Formula, Space group, System, Theory, Result, experimental value
Li, No. 229, -, GGA-PBE, elastic constant C44 10.85 GPa; Poisson's ratio (Hill average) 0.358, "C44 = 10.8 GPa (bcc, single crystal, 78 K, adiabatic), Poisson's ratio = 0.359 (bcc)"
TiWMoC2, R3m, -, PET-MAD-S 1.6 (machine-learned potential), elastic constant C44 100.9 GPa; Poisson's ratio (Hill average) 0.311; longitudinal speed of sound in a polycrystal 6.176 km/s; transverse speed of sound in a polycrystal 3.232 km/s; elastic Debye temperature 474.9 K, -
TiCuCoAl, P4mm, -, PET-OMat-S (machine-learned potential), elastic constant C44 85.25 GPa; Poisson's ratio (Hill average) 0.315; longitudinal speed of sound in a polycrystal 5.863 km/s; transverse speed of sound in a polycrystal 3.047 km/s; elastic Debye temperature 430.3 K, -
Ga3P2N, No. 156, -, PET-OMAD-S (machine-learned potential), elastic constant C44 44.22 GPa; Poisson's ratio (Hill average) 0.283; Vickers hardness (empirical estimate) 7.364 GPa; longitudinal speed of sound in a polycrystal 5.897 km/s; transverse speed of sound in a polycrystal 3.244 km/s; elastic Debye temperature 418.4 K, -
beta-BiKS2, -, -, PET-OMAD-S (machine-learned potential), elastic constant C44 26.18 GPa; Poisson's ratio (Hill average) 0.245; longitudinal speed of sound in a polycrystal 3.849 km/s; transverse speed of sound in a polycrystal 2.236 km/s; elastic Debye temperature 247.5 K, -
Al2InP2Sb, No. 119, -, PET-OMAD-S (machine-learned potential), elastic constant C44 41.90 GPa; Poisson's ratio (Hill average) 0.292; Vickers hardness (empirical estimate) 4.748 GPa; longitudinal speed of sound in a polycrystal 5.205 km/s; transverse speed of sound in a polycrystal 2.823 km/s; elastic Debye temperature 321.9 K, -
PtS, No. 131, -, PET-OMAD-S (machine-learned potential), elastic constant C44 26.47 GPa; Poisson's ratio (Hill average) 0.399; longitudinal speed of sound in a polycrystal 4.111 km/s; transverse speed of sound in a polycrystal 1.685 km/s; elastic Debye temperature 215.4 K, -
VB2, No. 191, on the lattice of TaB2, PET-OMat-S (machine-learned potential), elastic constant C44 105.5 GPa; Poisson's ratio (Hill average) 0.106; longitudinal speed of sound in a polycrystal 8.461 km/s; transverse speed of sound in a polycrystal 5.619 km/s; elastic Debye temperature 872.7 K, unstrained VB2 (P6/mmm): Debye temperature = 880 K
ScKTe2, No. 166, -, PET-MAD-S 1.6 (machine-learned potential), elastic constant C44 27.65 GPa; Poisson's ratio (Hill average) 0.118; longitudinal speed of sound in a polycrystal 3.586 km/s; transverse speed of sound in a polycrystal 2.360 km/s; elastic Debye temperature 241.2 K, -
Nb4Si2CN, No. 164, -, PET-MAD-S 1.6 (machine-learned potential), elastic constant C44 181.1 GPa; Poisson's ratio (Hill average) 0.284; longitudinal speed of sound in a polycrystal 7.152 km/s; transverse speed of sound in a polycrystal 3.928 km/s; elastic Debye temperature 543.8 K, -
Pt, Fm-3m, -, GGA-PBE, elastic constant C44 59.54 GPa; Poisson's ratio (Hill average) 0.402; longitudinal speed of sound in a polycrystal 3.931 km/s; transverse speed of sound in a polycrystal 1.589 km/s; elastic Debye temperature 214.3 K, "C44 = 76.5 GPa (single crystal, 300 K), Poisson's ratio = 0.38 (polycrystal, 295 K), longitudinal speed of sound = 3.96 km/s (298 K), transverse speed of sound = 1730 m/s (293 K), Debye temperature = 230 K (fcc)"
LiBGeS4, No. 82, -, PET-OMat-S+D3(BJ) (machine-learned potential), elastic constant C44 33.93 GPa; Poisson's ratio (Hill average) 0.286; longitudinal speed of sound in a polycrystal 5.237 km/s; transverse speed of sound in a polycrystal 2.869 km/s; elastic Debye temperature 360.0 K, -
ordered Si0.5Ge0.5, No. 187, +2.4% biaxial strain in the (0001) plane, GGA-PBEsol, "elastic constant C44 42.21 GPa; energy relative to the unstrained cell 14.28 meV/atom; mean in-plane stress, positive in tension 4.370 GPa; Poisson's ratio (Hill average) 0.189; longitudinal speed of sound in a polycrystal 6.035 km/s; transverse speed of sound in a polycrystal 3.739 km/s", -
GaYN2, No. 115, -, PET-OMAD-S (machine-learned potential), elastic constant C44 14.36 GPa; Poisson's ratio (Hill average) 0.396; longitudinal speed of sound in a polycrystal 5.735 km/s; transverse speed of sound in a polycrystal 2.385 km/s; elastic Debye temperature 329.9 K, -
Ti2NbC2N, I4mm, -, PET-OMat-S (machine-learned potential), elastic constant C44 142.7 GPa; Poisson's ratio (Hill average) 0.242; longitudinal speed of sound in a polycrystal 9.034 km/s; transverse speed of sound in a polycrystal 5.272 km/s; elastic Debye temperature 795.3 K, -
rock-salt CaS, -, at 4 GPa, GGA-PBE, elastic constant C44 34.10 GPa; Poisson's ratio (Hill average) 0.245; longitudinal speed of sound in a polycrystal 6.974 km/s; transverse speed of sound in a polycrystal 4.055 km/s; elastic Debye temperature 478.9 K, -